Simulation summary

PtCoY2B in P4/mmm by PBEsol → elastic constant C33 309.7 GPa, elastic constant C44 18.82 GPa, Poisson's ratio (Hill average) 0.340, longitudinal speed of sound in a polycrystal 4.542 km/s, transverse speed of sound in a polycrystal 2.238 km/s, elastic Debye temperature 285.9 K
NaLiBe2Sb2 in P-3m1 by PET-OMAD-S (machine-learned potential) (remark: without LO-TO splitting) → top optical phonon 468 cm⁻¹
ReRbCl6 in R-3, -1% biaxial strain in the (10-10) plane by r2SCAN → net moment 0.2 μB per atom
Na3Sr3AsSb2 in P-62m by r2SCAN → calculated smallest direct gap 1.569 eV
AlIn2N2Sb in P3m1 by r2SCAN → volume 19 Å³ per atom
RhKS2 in P-3m1 by AM05 → hole mass (harmonic mean over directions) 1.300 m_e
beta-zirconium monosilicide by PBEsol → volume 17 Å³ per atom [experiment: volume 17.49 Å³/atom (diffraction)]
LaIn2BiTe4 in P2/m, +3.6% biaxial strain in the (001) plane, other dimensions held by r2SCAN → energy relative to the unstrained cell 19.31 meV/atom, mean in-plane stress, positive in tension 2.239 GPa